DFT results

- BiO6Pb2Sc in P4/mmm, no. 123: WC (remark: doubtful: it includes the strain energy of another functional's geometry) formation energy -1.66 eV per atom
- NaCl-type stannous selenide: LDA formation energy -0.44 eV per atom [experiment: SnSe (Pnma): formation enthalpy -88.7 kJ/mol (298.15 K)]
- C2TaZr in Imma, no. 74: MACE-MPA-0 (machine-learned potential) formation energy -0.80 eV per atom
- AsCuIP in Pmm2, no. 25: r2SCAN+rVV10 (remark: doubtful: it includes the strain energy of another functional's geometry) formation energy 0.36 eV per atom
- Cd2S3SeZn2 in P3m1, no. 156: PBE formation energy -0.67 eV per atom
- AsBr4Li in C2/m, no. 12: r2SCAN+D3(BJ) (remark: doubtful: it includes the strain energy of another functional's geometry) formation energy -1.06 eV per atom
- Cd2InO5Sc in P6_3/mmc, no. 194: r2SCAN formation energy -2.03 eV per atom
- AlCrMn2N in P4/mmm, no. 123: PET-OMat-S (machine-learned potential) formation energy -0.39 eV per atom
- N2OSiSn in Cc, no. 9: PBEsol (remark: doubtful: it includes the strain energy of another functional's geometry) formation energy -0.96 eV per atom
- Y3Sc2BN6 in Cm: r2SCAN formation energy -1.57 eV per atom
- InN4Ti3 in Pm-3m, no. 221: PET-MAD-S 1.6 (machine-learned potential) formation energy -1.26 eV per atom
- 27R-carborundum in R3m, no. 160: PBEsol formation energy -0.27 eV per atom [experiment: SiC (3C, F-43m): formation enthalpy -62.7 kJ/mol, or -0.325 eV/atom (298 K)]
- C5Si3Sn2 in Cm, no. 8: PBE formation energy 0.23 eV per atom
- CdO2Sn in P4mm, no. 99: PBE+D3(BJ) formation energy -1.02 eV per atom
- copper zinc tin sulphide in I-42m, no. 121: optB88-vdW (remark: doubtful: it includes the strain energy of another functional's geometry) formation energy -0.57 eV per atom [experiment: Cu2ZnSnS4 (I-4): formation enthalpy -467.6 kJ/mol, or -0.6058 eV/atom]
- Ag2CdGe in Fm-3m, no. 225: SevenNet-l3i5 (machine-learned potential) formation energy 0.09 eV per atom
- Ge3N4 in I-43d: rev-vdW-DF2 formation energy -0.08 eV per atom [experiment: Ge3N4 (phase not stated): formation enthalpy -65.3 kJ/mol (298 K)]
- zinc silicon nitride in P-6m2, no. 187: SevenNet-0 (machine-learned potential) formation energy -0.07 eV per atom
- Al3GaSe6 in R3, no. 146: PBEsol formation energy -0.70 eV per atom
- BaNbMnBi2 in I-4m2: SevenNet-0 (machine-learned potential) formation energy -0.12 eV per atom
- AsCu5 in R32, no. 155: PBE (remark: doubtful: it includes the strain energy of another functional's geometry) formation energy 0.06 eV per atom
- Pb3PtS7Zr in I4mm, no. 107: PW91 (remark: doubtful: it includes the strain energy of another functional's geometry) formation energy -0.51 eV per atom
- Cd4S2SeTe in Cm, no. 8: revPBE formation energy -0.59 eV per atom
- ScAl2B5N8 in Cm: PBEsol formation energy -1.00 eV per atom
- GaInAsSb in R3m: rev-vdW-DF2 formation energy -0.09 eV per atom
- InNaTe2 in I4/mcm, no. 140: PBE (remark: doubtful: it includes the strain energy of another functional's geometry) formation energy -0.57 eV per atom
- CoCu2Pt in Pmmm, no. 47: revPBE (remark: doubtful: it includes the strain energy of another functional's geometry) formation energy 0.07 eV per atom
- sodium lanthanum titanate in P4/mmm, no. 123: SevenNet-0 (machine-learned potential) formation energy -3.08 eV per atom
- Sn3GePb2 in Imm2: r2SCAN (remark: doubtful: it includes the strain energy of another functional's geometry) formation energy 0.13 eV per atom
- PtPd3Si4 in Amm2: PBE (remark: doubtful: it includes the strain energy of another functional's geometry) formation energy -0.51 eV per atom
- CoGePtSi in P4mm, no. 99: LAK formation energy -0.08 eV per atom
- C3Hf2Zr in P-3m1, no. 164: PET-MAD-S 1.6 (machine-learned potential) formation energy -1.10 eV per atom